* zincblende AlP: DFT-PBEsol V/N 20.5 A^3/atom
* Li2MoO3(TeO3) (P2_1/c, no. 14): PBE0 calculated direct gap E_g^dir 5.14 eV
* FeB-type YPt: r2SCAN0 V/N 21.9 A^3/atom
* BaPd(IO3)4 (P1, no. 1): DFT-r2SCAN formation enthalpy -0.73 eV per atom
* beta-AgI (P6_3mc, no. 186): revPBE+D3 unit cell dimension a 4.566 Å, cell length c 7.532 Å; vs lab value: a = 4.596, c = 7.5 Å (iodargyrite, zincite type, 298 K, X-ray diffraction)
* B1 RbBr: DFT (LDA) clamped-ion dielectric permittivity ε(∞) 2.73; vs lab value: electronic permittivity = 2.33 (NaCl structure, square of refractive index)
* tetragonal LaC2 (I4/mmm, no. 139): PET-OMat (a learned potential that was trained on PBE), at its own relaxed structure and not DFT's V/N 17.1 A^3/atom; vs lab value: volume = 16.95 Å³/atom (diffraction)
* CsGdHgSe3 (Cmcm): DFT (LDA) (remark: in its own antiferromagnetic order) total magnetic moment per atom 0.00 μB per atom
* scheelite-type SrMoO4 (I4_1/a, no. 88): PET-MAD, harmonic, on a structure that the potential relaxed and DFT didn't (remark: without LO-TO splitting) top zone-centre optical mode 864 cm-1; vs lab value: highest zone-centre phonon = 888 cm⁻¹ (spontaneous Raman)
* FeTe2O5Br (P2_1/c, no. 14): DFT (LDA) (remark: it relaxed far from the starting structure) formation enthalpy -1.16 eV per atom
* chalcopyrite CuGaS2: DFT-r2SCAN E_coh 3.86 eV per atom
* Ag8GeS6 (Pna2_1, no. 33): rev-vdW-DF2 (remark: it relaxed far from the starting structure) unit cell dimension a 15.157 Å, cell length b 7.454 Å, cell length c 10.581 Å; vs lab value: a = 15.147, b = 7.469, c = 10.584 Å (powder X-ray diffraction, on the paper's own axes)
* MnPd (Pm-3m): PBE+D3 (remark: in its own antiferromagnetic order) total magnetic moment per atom 0.00 μB per atom
* ScSI (Pmmn): RPBE unit cell dimension a 3.980 Å, cell length b 5.150 Å, cell length c 11.105 Å
* GdNi (Cmcm): r2SCAN+D4 V/N 20.1 A^3/atom; vs lab value: volume = 20.66 Å³/atom (diffraction)
* corundum-type V2O3: rev-vdW-DF2 V/N 9.7 A^3/atom; vs lab value: volume = 9.91 Å³/atom (diffraction)
* ZrSeS (P3m1), on the r2SCAN+rVV10 structure: r2SCAN0 calculated direct gap E_g^dir 2.93 eV
* Ag2WO4 (Pnn2): MS2 V/N 13.5 A^3/atom
* zincblende GaP: r2SCAN+D3 TO phonon wavenumber at the Brillouin zone centre 366 cm-1; vs lab value: zone-centre TO phonon = 45.1 meV, or 364 cm⁻¹ (Raman scattering)
* ilmenite-type MnTiO3, using the r2SCAN+U-optimized structure: mTASK calculated direct gap E_g^dir 2.97 eV
* Ba2YCu4O8 (Cmmm): vdW-DF2 G (polycrystalline average) 32.1 GPa, E (polycrystalline average) 86.4 GPa, orientation-averaged Poisson's ratio 0.344, elastic stiffness constant C11 203 GPa, elastic stiffness constant C12 65.0 GPa, elastic stiffness constant C13 94.2 GPa
* L12 YPd3: r2SCAN+D4 formation enthalpy -0.89 eV per atom; vs lab value: formation enthalpy = -316 kJ/mol (give or take 0.067, by direct synthesis calorimetry)
* 1:2 ordered perovskite Ba3MgTa2O9: PBE+D3 clamped-ion dielectric permittivity ε(∞) 4.58
* CsCl-type CsI: r2SCAN+D3 longitudinal velocity of sound 2.33 km/s, transverse sound velocity 1.36 km/s, Debye temp. 124 K; vs lab value: longitudinal speed of sound = 2.225 km/s (CsCl type, 286 K, Hill average from single-crystal constants, ultrasonic pulse), transverse speed of sound = 1.276 km/s (CsCl type, 286 K, Hill average of single-crystal elastic constants, ultrasonic pulse), Debye temperature = 115 K (from elastic constants)
* iridarsenite (IrAs2) (P21/c): OFR2 V/N 17.5 A^3/atom; vs lab value: volume = 17.34 Å³/atom (diffraction)
* LaPO4 (P2_1/c, no. 14): revPBE+D3 G (polycrystalline average) 50.4 GPa, E (polycrystalline average) 131 GPa, orientation-averaged Poisson's ratio 0.298, elastic stiffness constant C11 232 GPa, elastic stiffness constant C12 68.2 GPa, elastic stiffness constant C13 65.4 GPa; vs lab value: shear modulus = 53 GPa (monazite), Young's modulus = 151 GPa (polycrystal), Poisson's ratio = 0.28 (monazite)
* SnP2S6 (R3, no. 146), geometry optimized at the r²SCAN+rVV10 level: DFT-HSE06 calculated E_gap 2.17 eV; vs lab value: band gap = 2.3 eV (layered rhombohedral R3, single crystal, UV-Vis-NIR transmission)
* BaHo2ZnO5 (Pnma, no. 62): BLYP ε_s 25.0; vs lab value: static permittivity = 17.2 (ceramic, at 9.8 GHz)
* L12-ordered Mn3Ir: DFT (LDA) total magnetic moment per atom 0.16 μB per atom
* BaNd2Ti3O10 (P21/m): r2SCANh (remark: it relaxed far from the starting structure) formation enthalpy -3.58 eV per atom
* fcc Ni: AM05 site-resolved spin magnetic moment of Ni 0.68 μB; vs lab value: ordered moment = 0.6 μB (fcc, for Ni, 0 K, neutron diffraction)
* spinel NiCr2O4 (Fd-3m, no. 227): HSEsol V/N 9.9 A^3/atom; vs lab value: volume = 10.24 Å³/atom (302 K, diffraction)